First-principles data

compound  space group  case  method  remark  result  measured
NbSbO5  #9  ε_biax = -0.8% in the (001) plane  MACE-MPA-0 (machine-learned potential)  -  strain energy 1.106 meV/atom; average in-plane stress (tensile positive) -1.797 GPa  -
BaTiIr6Si4  #191  -  MACE-MPA-0 (machine-learned potential)  -  mean atomic volume 16.5 Å³/atom  -
β-LiPb  -  [110] axis strained uniaxially by -1.2%  PET-MAD-S 1.6 (machine-learned potential)  -  mean atomic volume 22.2 Å³/atom  unstrained LiPb (Pm-3m): volume = 21.84 Å³/atom (diffraction)
perovskite potassium magnesium fluoride  #221  -  HSE06@PBE  -  calculated smallest direct gap 9.832 eV  -
ordered Zn0.5Cd0.5Te  #115  -  r2SCANh  -  calculated smallest direct gap 1.753 eV  -
Zn2Sc3AlO8  #166  in the Zn2Ga3AlO8 lattice  mBJ  -  calculated band gap 5.17 eV  -
CaSc2ZrO6  #14  -  GLLB-SC  -  calculated band gap 6.03 eV  -
Y2ScBN4  #139  -  DFT (PBE)  without LO-TO splitting  maximum zone-center phonon frequency (no LO-TO splitting) 788 1/cm  -
CdHgNi4O8  I-4m2  -  PET-OMat-S (machine-learned potential)  -  bulk modulus B0 121 GPa  -
CaPd5  #191  +0.75% shear deformation between [11-20] and [0001]  DFT (PBEsol)  -  near-Fermi-level density of states (DOS, window half-width ≈ 0.2 eV) 0.849 states/eV per atom; strain energy 0.182 meV/atom; stress in shear 0.441 GPa  -
AgCu2Sn  Amm2  +1% biaxial strain in the (100) plane  DFT (LDA)  -  calculated band gap 0.00 eV  -
SrPbZr2O6  #25  ε_biax = -0.8% in the (010) plane  MACE-MPA-0 (machine-learned potential)  -  mean atomic volume 14.9 Å³/atom  -
Sb2SiO5  #36  -  DFT (PBE)  doubtful  unit cell dimension a 15.77 Å; cell parameter along the b axis 5.300 Å  -
BiSb3S6  -  atomically thin sheet  HSE06@PBE  -  calculated band gap 1.45 eV  -
IrCu  #221  -  WC  -  calculated band gap 0.00 eV  -
GeBiSbTe4  -  sheet  hybrid DFT (HSE06)  doubtful: the step to a band edge, which was taken from another method's bands, may not hold here  conduction band minimum below the vacuum level 4.70 eV  -
Pb3CdSeTe3  #47  -  GFN1-xTB (tight binding)  -  mean atomic volume 28.6 Å³/atom  -
Ni7Pd  #225  -  revPBE  -  net magnetic moment μ 0.60 Bohr magnetons per atom  -
cadmium germanium nitride  #187  -  rev-vdW-DF2  doubtful  mean Fermi speed 3.045 10⁵ m/s  -
cubic SrNbO3  -  ε_biax = -2.25% in the (110) plane  DFT (LDA)  -  mean atomic volume 12.4 Å³/atom  unstrained SrNbO3 (Pnma): volume = 13.07 Å³/atom (diffraction)
HgFeAl4O8  #216  -  r2SCAN+rVV10  -  largest atomic spin magnetic moment 3.605 μ_B  -
Sc2ZrAs2S2  #47  -  SevenNet-l3i5 (machine-learned potential)  -  ΔHf -1.34 eV per atom  -
ordered Cs0.5Rb0.5I4  #7  ε_biax = -1% in the (001) plane  PET-MAD-S 1.6 (machine-learned potential)  -  mean atomic volume 46.7 Å³/atom  -
HfSn2SiO8  #35  -  DFT (LDA)  -  electron effective mass m* 0.32 mₑ  -